{"compound": "Sr2PtZn7", "space_group": "P-4m2", "system": "neutral Zn vacancy (site 5 of 5), 30-atom cell, from the pure elements", "method": "r2SCAN+SOC", "remark": "doubtful: it includes the strain energy of another functional's geometry", "E_f [eV]": 0.5}
{"compound": "L21 MnPd₂In(110) surface", "system": "8.9 Å film", "method": "HSE06", "magnetization M [μB/atom]": 1.2}
{"compound": "Hf₄SnGe(101) surface", "space_group": "P4/mcc, #124", "system": "4.2 Å film", "method": "PBEsol", "work function [eV]": 4.0}
{"compound": "LiAuH₂", "space_group": "R3̄m, #166", "method": "r2SCAN", "computed direct band gap [eV]": 0.944}
{"compound": "AsP₃", "space_group": "P1̄, #2", "method": "r2SCAN+D3(BJ)", "crystal density [g cm⁻³]": 3.400, "mean nearest-neighbor separation [angstrom]": 2.244, "unit-cell parameter a [angstrom]": 5.628, "b lattice parameter [angstrom]": 5.638, "lattice constant c [angstrom]": 5.640, "mean interatomic distance between phosphorus and its 3 nearest neighbouring atoms [angstrom]": 2.264}
{"compound": "Sc₂IrAl", "space_group": "P4/mmm, #123", "method": "HSEsol", "computed E_gap [eV]": 0.0}
{"compound": "MgBePb₂P₄", "space_group": "I4̄, #82", "method": "PBEsol", "volume [Å³ per atom]": 23}
{"compound": "CrCo3", "space_group": "P63/mmc", "system": "(0001) surface, 3.9 Å film", "method": "LDA+SOC", "remark": "doubtful", "magnetization M [μB/atom]": 0.5}
{"compound": "VRh₂Ga", "space_group": "P4/mmm, #123", "system": "Au incorporated on the Rh sublattice (Au_Rh), 1 in 16", "method": "HSE06", "remark": "doubtful: the cells may differ in a second way, such as a distortion that only some of them made, so their differences needn't come from the stated change", "substitution energy [eV]": 1.2}
{"compound": "Cs₂MgCl₄(100) surface", "space_group": "I4/mmm, #139", "system": "7.6 Å film", "method": "N12-SX", "computed direct band gap [eV]": 5.298}
{"compound": "Mn₂FeAl₃", "space_group": "P4/mmm, #123", "method": "SevenNet-0 (machine-learned potential)", "bulk elastic modulus [GPa]": 150}
{"compound": "In2Al3P3As2", "space_group": "Cm", "system": "(010) surface, 6.1 Å film", "method": "SOGGA", "VBM depth below vacuum [eV]": 5.3}
{"compound": "Mg₂CoWO₆", "space_group": "R3, #146", "method": "PBEsol", "remark": "doubtful", "computed widest DOS gap near the Fermi level E_F [eV]": 0.402}
{"compound": "Cs₂CdGeS₄", "space_group": "I4̄, #82", "method": "r2SCAN", "computed E_gap [eV]": 2.6}
{"compound": "Ti₂WAl", "space_group": "Fm3̄m, #225", "system": "Nb incorporated on the Ti sublattice (Nb_Ti), 1 in 16", "method": "PBEsol", "substitution energy [eV]": 0.3}
{"compound": "GaTe (gallium monotelluride)", "space_group": "R3̄m, #166", "experimental value": "GaTe (C2/m): volume = 29.94 Å³/atom (diffraction)", "method": "LDA", "volume [Å³ per atom]": 29}
{"compound": "Ge₅Si₄C(112̄0) surface", "space_group": "R3m, #160", "system": "5.7 Å film", "method": "HSE06", "D(E) averaged from about 0.2 eV below to about 0.2 eV above E_F [states/eV per atom]": 0.178}
{"compound": "AgZnVO₄(100) surface", "space_group": "I4̄, #82", "system": "10.1 Å film", "method": "HISS", "remark": "doubtful: it includes the strain energy of another functional's geometry", "γ_surf [J/m2]": 0.5}
{"compound": "Sc₅Al₃N₈", "space_group": "R3̄m, #166", "method": "PBEsol", "bulk elastic modulus [GPa]": 227}
{"compound": "FrK₂F₃", "space_group": "P3̄m1, #164", "system": "Ba incorporated on the Fr sublattice (Ba_Fr), 1 in 9", "method": "PBEsol0", "remark": "doubtful: the k-mesh, or the interpolation on it, may be too coarse", "computed widest DOS gap near the Fermi level E_F [eV]": 6.794, "net μ_spin per cell [μB]": 1}
{"compound": "AlSeAt", "space_group": "C2/m, #12", "method": "MS-B86bl", "computed widest DOS gap near the Fermi level E_F [eV]": 1.421, "computed E_LUMO − E_HOMO [eV]": 1.421}
{"compound": "GeSi₇", "space_group": "C2/m, #12", "system": "Sb incorporated on the Ge sublattice (Sb_Ge), 1 in 6", "method": "r2SCAN", "remark": "doubtful: the k-mesh, or the interpolation on it, may be too coarse", "unit-cell parameter a [angstrom]": 6.697, "b lattice parameter [angstrom]": 3.876, "lattice constant c [angstrom]": 25.48}
{"compound": "CoPtNi3", "space_group": "I4mm", "method": "PBEsol", "unit-cell parameter a [angstrom]": 2.577, "lattice constant c [angstrom]": 17.30}
{"compound": "epsilon-tantalum(III) nitride", "space_group": "P6̄2m, #189", "system": "Ag incorporated on the Ta sublattice (Ag_Ta) (3-fold site), 11.1% Ag", "method": "PBEsol", "D(E) averaged from about 0.4 eV below to about 0.4 eV above E_F [states/eV per atom]": 0.260}
{"compound": "SrFeN₂(110) surface", "space_group": "P2₁/c, #14", "system": "8.8 Å film", "method": "LDA", "D(E) averaged from about 0.2 eV below to about 0.2 eV above E_F [states/eV per atom]": 0.635}
{"compound": "Li₃TaO₄ (trilithium tantalate)", "space_group": "C2/m, #12", "system": "(010) face, 7.6 Å film", "experimental value": "bulk Li3TaO4 (alloy, Fm-3m): band gap = 4.65 eV", "method": "r2SCAN", "computed E_gap [eV]": 2.3}
{"compound": "BaBi₂F₁₂", "space_group": "P1̄, #2", "system": "neutral F vacancy (V_F) (site 3 of 6), 30-atom cell", "method": "r2SCAN+rVV10", "net μ_spin per cell [μB]": 1, "maximum site-projected spin moment [μB]": 0.240}
{"compound": "Ti₂CO(110) surface", "space_group": "I4₁/amd, #141", "system": "6.0 Å film", "method": "SCAN+rVV10", "remark": "doubtful: it includes the strain energy of another functional's geometry", "γ_surf [J/m2]": 3.2}
{"compound": "In₃Al₂As₄Sb(010) surface", "space_group": "Imm2, #44", "system": "8.5 Å film", "method": "HSE06", "mean nearest-neighbor separation [angstrom]": 2.554, "slab thickness between the outermost nuclei [angstrom]": 7.092, "separation of the closest pair of atoms [angstrom]": 2.432}
{"compound": "GaAlS₃", "space_group": "R32, #155", "system": "neutral S vacancy (V_S) (site 1 of 2), 70-atom cell", "method": "HSE12s", "computed widest DOS gap near the Fermi level E_F [eV]": 2.032, "computed E_LUMO − E_HOMO [eV]": 2.032}
{"compound": "Rb4AlIn5", "space_group": "I4mm", "method": "PBEsol", "formation enthalpy [eV per atom]": -0.1}
{"compound": "Rb2KPdF6", "space_group": "I4/m", "system": "neutral K-on-Rb antisite, 30-atom cell, from the pure elements", "method": "r2SCAN", "E_f [eV]": 0.1}